Simulation summary

[HSE06+D3(BJ)] Ni2PtSe6 (R-3): density of states within about 0.4 eV of the Fermi level = 0.301 states/eV per atom, highest zone-centre vibration of the computed cell = 298.9 cm⁻¹, energy of mixing from NiSe2 and PtSe2 in the P-3m1 structure = 8.149 meV/atom
[DFT-PBEsol] trigonal Mo3S7SnTe (No. 156), +0.5% uniaxial strain along [1-100]: density of states within about 0.4 eV of the Fermi level = 0.103 states/eV per atom
[HISS] cubic CMn3Zn (No. 221): density of states within about 0.4 eV of the Fermi level = 0.240 states/eV per atom, spin polarisation near the Fermi level = -17.66 %, largest spin moment on one atom = 3.811 μB; vs expt.: ordered moment = 1.3 μB (powder, for Mn, 295 K, neutron diffraction)
[DFT-r2SCAN] SrCaRu2SiGe (P4mm): density of states within about 0.4 eV of the Fermi level = 0.384 states/eV per atom, highest zone-centre vibration of the computed cell = 370.4 cm⁻¹, energy of mixing from SrCaRu2Ge2 and SrCaRu2Si2 in the P4mm structure = -4.358 meV/atom
[rMS-RPBEl] orthorhombic As3In7N3Sb (No. 44), -2.4% uniaxial strain along [001], other dimensions held: density of states within about 0.4 eV of the Fermi level = 0.135 states/eV per atom
[DFT-PBEsol] tetragonal Co2FeRuSc2Zr2 (No. 107): density of states within about 0.4 eV of the Fermi level = 0.527 states/eV per atom, shear modulus (Hill average) = 67.64 GPa, Young's modulus (Hill average) = 177.0 GPa, highest zone-centre vibration of the computed cell = 307.1 cm⁻¹, energy of mixing from ScZrRuCo and ScZrFeCo in the P4mm structure = 6.065 meV/atom, Poisson's ratio (Hill average) = 0.308
[vdW-DF-C09] hexagonal close-packed titanium: density of states within about 0.4 eV of the Fermi level = 1.267 states/eV per atom
[MS-B86bl] tetragonal Al2CoSc (No. 123): density of states within about 0.4 eV of the Fermi level = 0.705 states/eV per atom